{"compound": "akimotoite (MgSiO3)", "space_group": "R-3", "system": "at 3 GPa", "method": "rigid-ion Morse (force field)", "mean atomic volume [A^3/atom]": 9.1, "lab value": "MgSiO3 (R-3) at ambient pressure: volume 8.75 Å³/atom (diffraction)"}
{"compound": "TiWRuNi", "space_group": "F-43m", "method": "rSCAN", "mean atomic volume [A^3/atom]": 13.9}
{"compound": "antiperovskite PbSr3O", "space_group": "Pm-3m", "method": "PBEsol+D3(BJ)", "mean atomic volume [A^3/atom]": 25.8, "lab value": "volume 27.32 Å³/atom (diffraction)"}
{"compound": "trigonal TiSiC2", "space_group": "P3m1", "method": "GGA-PBEsol", "mean atomic volume [A^3/atom]": 11.5}
{"compound": "α-aluminum trihydride", "method": "r²SCAN", "mean atomic volume [A^3/atom]": 8.3, "lab value": "AlH3 (Pnnm): volume 9.52 Å³/atom (293 K, diffraction)"}
{"compound": "wurtzite cadmium(II) selenide", "method": "bond-order (force field)", "mean atomic volume [A^3/atom]": 27.6, "lab value": "volume 28.05 Å³/atom (diffraction)"}
{"compound": "rhombohedral elemental antimony", "space_group": "R-3m", "method": "GGA-PBE", "mean atomic volume [A^3/atom]": 32.5, "lab value": "volume 29.96 Å³/atom (4 K, diffraction)"}
{"compound": "rock-salt NaCl", "space_group": "Fm-3m", "method": "GGA-PBEsol", "mean atomic volume [A^3/atom]": 22.1, "lab value": "volume 21.99 Å³/atom (293 K, diffraction)"}
{"compound": "rock-salt ScSe", "space_group": "Fm-3m", "method": "PET-OMAD-S (machine-learned potential)", "mean atomic volume [A^3/atom]": 19.6, "lab value": "volume 20.09 Å³/atom (diffraction)"}
{"compound": "zinc-blende magnesium selenide", "method": "MACE-MPA-0 (machine-learned potential)", "mean atomic volume [A^3/atom]": 27.1}
{"compound": "rhombohedral TlYSe2", "space_group": "R-3m", "method": "r²SCAN", "mean atomic volume [A^3/atom]": 29.1}
{"compound": "cubic elemental lead", "space_group": "Fm-3m", "system": "at 2 GPa", "method": "PET-OMAD-S (machine-learned potential)", "mean atomic volume [A^3/atom]": 28.7, "lab value": "Pb (Fm-3m) at ambient pressure: volume 30.32 Å³/atom (diffraction)"}
{"compound": "sudburyite (palladium monoantimonide)", "method": "r²SCAN", "mean atomic volume [A^3/atom]": 20.6, "lab value": "volume 20.10 Å³/atom (diffraction)"}
{"compound": "3R-copper aluminum dioxide", "system": "-0.75% uniaxial strain along [11-20]", "method": "GGA-PBEsol", "mean atomic volume [A^3/atom]": 9.9, "lab value": "unstrained CuAlO2 (R-3m): volume 10.04 Å³/atom (diffraction)"}
{"compound": "B2 GaRu", "method": "GGA-PBE", "mean atomic volume [A^3/atom]": 13.9, "lab value": "volume 13.64 Å³/atom (diffraction)"}
{"compound": "rock-salt PbTe", "space_group": "Fm-3m", "method": "rev-vdW-DF2", "mean atomic volume [A^3/atom]": 35.7, "lab value": "volume 33.90 Å³/atom (diffraction)"}